r2SCAN gives Pb₈C₅Ge₃ (Pm) (at 10 GPa) a density of states within about 0.4 eV of the Fermi level of 0.302 states/eV per atom.

PBE gives Ag₅CuSn₂ (Pm) (+1.5% uniaxial strain along [100]) a lattice constant a of 5.227 Å, a lattice constant b of 4.788 Å, a lattice constant c of 5.992 Å, a density of 9.304 g/cm³, a mean distance to the nearest neighbour of 2.917 Å and a shortest distance from Sn to its first shell of neighbours of 2.903 Å.

PET-OMat-S+D3(BJ) (machine-learned potential) gives MgCdZnS₃ (P3m1) (+1.2% biaxial strain in the (0001) plane) a volume of 22.6 Å³ per atom.

HSE06@PBE gives a freestanding sheet of lead(II) oxide (PbO) (+2% biaxial strain in its plane) a computed band gap of 3.36 eV.

PBE gives ordered CuIn₀.₅Al₀.₅O₂ (P3̄m1) a lattice constant a of 3.108 Å, a lattice constant c of 11.70 Å, a density of 5.648 g/cm³ and a mean distance to the nearest neighbour of 1.928 Å.

PET-OMAD-S (machine-learned potential) gives W2MoS9 (Cmmm) a bulk modulus of 74 GPa.

rev-vdW-DF2 gives Ge₂Bi₂Te₅ (R3m) (-0.5% biaxial strain in the (0001) plane) an energy relative to the unstrained cell of 0.405 meV/atom and a mean in-plane stress, positive in tension of -0.381 GPa.

WC gives LaZn (Pm-3m) an elastic constant C44 of 38.42 GPa, a Poisson's ratio (Hill average) of 0.288, a longitudinal speed of sound in a polycrystal of 3.637 km/s, a transverse speed of sound in a polycrystal of 1.985 km/s and an elastic Debye temperature of 224.9 K.

MACE-MPA-0 (machine-learned potential) predicts that ordered Si₀.₅Ge₀.₅ (Pnma) (+3% uniaxial strain along [010], other dimensions held) has an energy relative to the unstrained cell of 8.571 meV/atom and a uniaxial stress, positive in tension of 4.065 GPa.

In experiments on YAs (Fm-3m), the formation enthalpy is -324 kJ/mol, or -1.68 eV/atom (298 K, thermochemical tables). PBEsol gives NaCl-type yttrium arsenide a formation energy of -1.59 eV per atom.

Experimentally, ZrSiO4 (I41/amd) has a volume of 10.90 Å³/atom (diffraction). PBE predicts that zirconium silicate (ZrSiO₄) (F4̄3m) has a volume of 23.8 Å³ per atom.

r2SCAN gives cubic perovskite barium ruthenate (Pm3̄m) (remark: doubtful) a density of states within about 0.2 eV of the Fermi level of 0.251 states/eV per atom, a shear modulus (Hill average) of 102.1 GPa, a Young's modulus (Hill average) of 255.7 GPa, an elastic constant C11 of 326.7 GPa, an elastic constant C12 of 94.79 GPa and an elastic constant C44 of 93.75 GPa.

PET-MAD-S 1.6 (machine-learned potential) predicts that ordered Sc₀.₈In₀.₂N (R3̄m) (+1.5% uniaxial strain along [11-20], other dimensions held) has an energy relative to the unstrained cell of 3.186 meV/atom and a uniaxial stress, positive in tension of 5.808 GPa.

PBEsol gives cubic cesium manganese fluoride (Pm3̄m) a volume of 15.7 Å³ per atom.

r2SCAN predicts that Rb₂Fe₆O₇ (Pnnm) has a largest spin moment on one atom of 3.560 μB.

HSE06@PBE gives a freestanding sheet of ordered SnS₀.₅Te₀.₅ (+1% biaxial strain in its plane) a computed band gap of 0.87 eV.

When Sn (Fd-3m) is measured, the volume is 34.19 Å³/atom (diffraction). PBEsol gives α-Sn (Fd-3m) a volume of 34.8 Å³ per atom.

PBE predicts that Mn₃Ir₂₀B₆ (Fm3̄m) has a lattice constant a of 11.44 Å.

When FePt (P4/mmm) is measured, the ordered moment is 2.8 μB (for Fe, by neutron diffraction, on a bulk sample). PBEsol predicts that L10 iron platinum (P4/mmm) has a density of states within about 0.2 eV of the Fermi level of 0.642 states/eV per atom, a mean Fermi velocity of 5.173 10⁵ m/s, a spin polarisation near the Fermi level of -35.57 % and a largest spin moment on one atom of 2.842 μB.

PBE0@PBE gives La₅YO₉ (P3m1) a computed band gap of 6.54 eV.

PBEsol gives BaSrTi2O6 (Fm-3m) (+3% uniaxial strain along [111], other dimensions held) (remark: doubtful) a hole mass (harmonic mean over directions) of 1.157 m_e.

PBE predicts that PdNi₆AgIn₄ (Pmm2) has a computed band gap of 0.00 eV.

PBE+D3(BJ) predicts that hafnium trisulfide (HfS₃) (P2₁/m) (-3% uniaxial strain along [001]) has a volume of 19.4 Å³ per atom.

r2SCAN predicts that ordered Hg₀.₅Zn₀.₅Se (P3m1) (+1.6% biaxial strain in the (10-10) plane) has a lattice constant c of 7.041 Å, a density of 6.656 g/cm³, a mean distance to the nearest neighbour of 2.524 Å, a shortest distance from Se to its first shell of neighbours of 2.465 Å, a longest distance from Se to its first shell of neighbours of 2.664 Å and a strain normal to the (10-10) plane of -1.589 %.

PBE predicts that ordered Hf₀.₅Ti₀.₅Ge (P2₁/m) (on the lattice of HfTiSi2) has a density of states at the Fermi level of 0.187 states/eV per atom.

PBE+D3(BJ) predicts that ordered W₀.₅Mo₀.₅SSe (P6̄m2) (at 4 GPa) (remark: without LO-TO splitting) has a highest zone-center phonon of 465 cm⁻¹.

PBE gives ZrGe₂SiO₈ (C2) a volume of 18.0 Å³ per atom.

PBE predicts that CsBa₂AsBr₂ (P6̄m2) (+0.75% biaxial strain in the (0001) plane) has an energy relative to the unstrained cell of 0.648 meV/atom and a mean in-plane stress, positive in tension of 0.326 GPa.

PET-OMAD-S+D3(BJ) (machine-learned potential) predicts that ordered W₀.₅Mo₀.₅S₂ (P6̄m2) (+1.5% biaxial strain in the (0001) plane) has a volume of 16.8 Å³ per atom.

HSE06 predicts that ordered SnZr₀.₅Ti₀.₅O₃ (Amm2) has a computed band gap of 2.74 eV.

PBEsol gives Zr2Ni2In (P4/mbm) a density of states within about 0.2 eV of the Fermi level of 0.656 states/eV per atom.

PBE+D3(BJ) predicts that BAlN₂ (P4̄m2) (remark: doubtful) has a hole mass (harmonic mean over directions) of 0.726 m_e.